When AlNi (Pm-3m) is measured, the shear modulus is 71.5 GPa (polycrystal, 295 K). When AlNi (B2, Pm-3m) is measured, the Young's modulus is 188 GPa (polycrystal, 298 K, stoichiometric). When AlNi (P2_13) (no spin) is calculated with r2SCAN, the shear modulus is 91.8 GPa and the Young's modulus is 233 GPa.
We ran r2SCAN on BaThAs2 (R-3m) and found that its shear modulus is 37 GPa and its Young's modulus is 93 GPa.
We ran r2SCAN on Al34GaGdN36 (P3m1) and found that its shear modulus is 123 GPa and its Young's modulus is 307 GPa.
When Bi2C2HfSc2 (R-3m) is calculated with r2SCAN+D4, the shear modulus is 34 GPa and the Young's modulus is 86 GPa.
When Ta3Au2C2 (R-3m) is calculated with r2SCAN, the shear modulus is 93 GPa and the Young's modulus is 246 GPa.
When MgN2Ta (I4_1/amd) is calculated with r2SCAN, the shear modulus is 193 GPa and the Young's modulus is 464 GPa.
When BiLuPt3Sn2Zr2 (Imm2) is calculated with r2SCAN, the shear modulus is 61.9 GPa and the Young's modulus is 160 GPa.
When beta-O3S (P2_1/c) is calculated with r2SCAN, the shear modulus is 7 GPa and the Young's modulus is 16 GPa.
We ran r2SCAN on CN2Re6Ru (P-6m2) and found that its shear modulus is 223 GPa and its Young's modulus is 567 GPa.
When ThC (P63/mmc) is calculated with r2SCAN, the shear modulus is 58 GPa and the Young's modulus is 152 GPa.
We ran r2SCAN on As21Cs8Mg32Sb3 (P4/mmm) and found that its shear modulus is 19 GPa and its Young's modulus is 46 GPa.
When ScHf9N12 (P2/m) is calculated with r2SCAN, the shear modulus is 145 GPa and the Young's modulus is 359 GPa.